First-principles data

Task: estimate the rigid-ion Morse (force field) result for MgZn3O4 (P3m1) (-0.5% biaxial strain in the (11-20) plane).
Answer: volume 11.7 Å³ per atom

Task: estimate the PBEsol result for indium aluminum arsenide (In2AlAs3) (Cc).
Answer: volume 26.3 Å³ per atom

Q: What does PBE give for Li2TaNbO6 (R-3) (+1.6% uniaxial strain along [1-100])?
A: The volume is 11.0 Å³ per atom.

Task: estimate the r²SCAN+rVV10 result for O1-NiO2 (-0.75% (0001) biaxial strain).
Answer: volume 9.5 Å³ per atom

Task: estimate the r²SCAN result for CdZnSnO4 (Pmma).
Answer: volume 12.8 Å³ per atom

Task: estimate the r²SCAN result for sodium antimonide (Na3Sb) (Pmm2).
Answer: volume 28.3 Å³ per atom
In experiments on Na3Sb (P63/mmc), the volume is 29.48 Å³/atom (diffraction).

Task: estimate the LDA result for magnesium tin cadmium selenide (MgSnCd2Se4) (C2/m) (at 12 GPa).
Answer: volume 19.7 Å³ per atom

Task: estimate the SevenNet-l3i5 (machine-learned potential) result for tungsten molybdenum oxide (WMoO6) (Pmm2).
Answer: volume 14.6 Å³ per atom

Q: What does PET-OMAD-S (machine-learned potential) give for nickel cadmium oxide (NiCdO4) (Imma) (at 6 GPa)?
A: The volume is 12.6 Å³ per atom.

Q: What does PBE give for rock salt VC?
A: The volume is 9.0 Å³ per atom.
Experiment gives VC (Fm-3m) a volume of 9.14 Å³/atom (diffraction).

Q: What does SevenNet-l3i5 (machine-learned potential) give for Pb3SiO (Pm-3m)?
A: The volume is 26.0 Å³ per atom.

Task: estimate the r²SCAN result for zinc bismuth bromide (Zn2BiBr) (R-3m) (at 2 GPa).
Answer: volume 23.7 Å³ per atom

Q: What does r²SCAN give for Sn2SeTe (R-3m) (at 3 GPa)?
A: The volume is 28.0 Å³ per atom.

Q: What does PBEsol give for CrPt2CoO4 (C2/m) (-1.5% biaxial strain in the (001) plane)?
A: The volume is 10.3 Å³ per atom.

Q: What does PET-MAD-S 1.6 (machine-learned potential) give for Nb2TaSi3C6 (P3m1)?
A: The volume is 12.3 Å³ per atom.

Q: What does rev-vdW-DF2 give for BaSiN2 (P-6m2)?
A: The volume is 22.8 Å³ per atom.
In the lab, BaSiN2 (Cmce) shows a volume of 15.09 Å³/atom (150 K, diffraction).